At the GGA-PBE level, rhombohedral HgPb3S4 (R-3m, No. 166) shows a volume per atom of 25.6 A^3/atom.

According to DFT-LDA, rhombohedral Al3GaAs3Sb (R3m, No. 160) (remark: without LO-TO splitting) has a highest Γ-point phonon frequency of 379 1/cm.

At the MACE-MPA-0+D3(BJ) (machine-learned potential) level, tetragonal AgLiO (I4/mmm, No. 139) shows a formation energy per atom of -1.13 eV atom⁻¹.

According to HSE06@PBE, wurtzite GaN (P6_3mc, No. 186) (+1.5% biaxial strain in the (0001) plane, other dimensions held) has a computed electronic band gap of 2.96 eV. In experiments on unstrained GaN (wurtzite, P63mc), the band gap is 3.4 eV (optical).

According to GGA-PBE, tetragonal NiFeN (P4/mmm, No. 123) (+1.5% biaxial strain in the (001) plane, other dimensions held) has an average DOS within approximately ±0.2 eV of the Fermi level of 0.779 states/eV per atom, a ⟨v_F⟩ of 2.550 10⁵ m/s, a spin polarisation of the electronic states near the Fermi level of -11.82 %, a largest atomic spin magnetic moment of 2.353 μ_B, a ΔE vs. the undeformed cell of 5.403 meV per atom and a mean in-plane normal stress in the tension-positive convention of 6.656 GPa.

At the GGA-PBE level, trigonal AlGaIn2N4 (P3m1, No. 156) (+1.5% biaxial strain in the (11-20) plane) shows a lattice parameter a of 3.397 angstrom, a cell parameter along the c axis of 11.23 angstrom, a theoretical density of 5.732 g/cm^3, a mean nearest-neighbour distance of 2.004 angstrom, a smallest first-neighbour distance of indium of 2.132 angstrom and a maximum first-shell In–neighbour separation r_max of 2.231 angstrom.

According to GGA-PBEsol, rhombohedral GaScO3 (R32, No. 155) (on the lattice of InGaO3) has a computed min. direct gap of 3.394 eV.

At the GGA-PBE level, ferroelectric NaNO2 (-1% uniaxial strain along [010]) (remark: without LO-TO splitting) shows a highest Γ-point phonon frequency of 1317 1/cm. Experiment gives unstrained NaNO2 (ferroelectric, Imm2) a highest zone-centre phonon of 1320 cm⁻¹ (298 K, A1 internal mode nu1, only TO modes listed).

According to SCAN, tetragonal HfAlCrN3 (I4mm, No. 107) (remark: doubtful: the cell isn't fully relaxed) has a formation energy per atom of -1.26 eV atom⁻¹.

At the GGA-PBE level, monoclinic Ga13Mn4Ca7 (Pm, No. 6) shows a net magnetic moment μ of 0.29 Bohr magnetons per atom.

At the GGA-PBE level, trigonal As2GaAlN4 (P3m1, No. 156) shows a theoretical density of 4.159 g/cm^3, a mean nearest-neighbour distance of 1.934 angstrom, a lattice parameter a of 3.135 angstrom, a cell parameter along the c axis of 14.19 angstrom and a ⟨d⟩ from the As site to its 4 NNs of 2.314 angstrom.

At the HSEsol level, Mg3ZnO4 (Cmmm) shows a computed min. direct gap of 5.225 eV.